Simulation summary

formula & space group & method & remark & volume per atom [Å^3/atom] & lab value \\
\hline
V4AlGa5 & P1 & PET-MAD-S 1.6 (machine-learned potential) & - & 14 & - \\
Sc3As2Se & C2/c & r2SCAN & - & 21 & - \\
Ta2W2C3Si & C2/m & PET-MAD-S 1.6 (machine-learned potential) & - & 12 & - \\
CuSnSb & P3m1 & SevenNet-l3i5 (machine-learned potential) & - & 25 & - \\
HfMoGe & Pnma & PBEsol & - & 17 & - \\
MgZn3S2Se2 & Pm & HSE06 & - & 22 & - \\
Co2PtAl3 & P2/m & r2SCAN+rVV10 & - & 12 & - \\
Co4V2Si3Ge & Amm2 & PBEsol & doubtful & 12 & - \\
OsOCl2 & Immm & LDA & - & 17 & - \\
Cs2MgCl4 & I4/mmm & PBEsol & - & 30 & Cs2MgCl4 (Pnma): volume 34.72 Å³/atom (diffraction) \\
CaF2 & Fm-3m & PBEsol & - & 13 & volume 13.50 Å³/atom (100 K, diffraction) \\
TiTa3Nb2Ge3 & R3 & HSE06 & - & 18 & - \\
Ag2ZnSiSe2Te2 & Fmm2 & PET-OMAD-S (machine-learned potential) & - & 26 & - \\
Ti12ZnSn3 & Im-3m & SG4 & - & 17 & - \\
CsCuAs & P-1 & PBEsol & - & 30 & - \\
BaMg2 & P63/mmc & r2SCAN & - & 34 & volume 34.16 Å³/atom (diffraction) \\
Cs2TlMnCl6 & Fm-3m & r2SCAN & - & 31 & - \\
Ta3TiPt2Al6 & P3m1 & r2SCAN & - & 15 & - \\
BeHg2PbS4 & P-42m & MACE-MPA-0 (machine-learned potential) & - & 25 & - \\
orthorhombic InS & Pnnm & PBEsol & - & 23 & volume 23.29 Å³/atom (diffraction) \\
Ca4Mg6ZnIn3 & P1 & r2SCAN & - & 26 & - \\
Hf3TaSiC & Aem2 & HSE06 & - & 16 & - \\
Hf3Ti2W & Cmmm & r2SCAN-L & - & 20 & - \\
WNi4 & C2/m & HISS & doubtful: it relaxed to a cell whose proportions differ from the given one's by over 8% & 13 & WNi4 (I4/m): volume 11.67 Å³/atom (diffraction) \\
BaSrMg4Ti4O14 & Cm & SevenNet-l3i5 (machine-learned potential) & - & 12 & - \\
ordered Hf0.25Ti0.75S2 & R-3m & PBEsol & - & 19 & - \\
Fe5Pt2Ni5 & C2/m & PBEsol & - & 12 & - \\
Cd3Ga & Cmcm & PET-OMat-S (machine-learned potential) & - & 22 & - \\
RbLiSnBr6 & P312 & PBEsol & - & 35 & - \\
Mn2Pt5Zn & Pbam & MACE-MPA-0 (machine-learned potential) & - & 15 & - \\
CdHgGeTe4 & C2 & HSE06 & - & 35 & - \\
Ti3Cu2Al4 & C2/m & PBEsol & - & 15 & - \\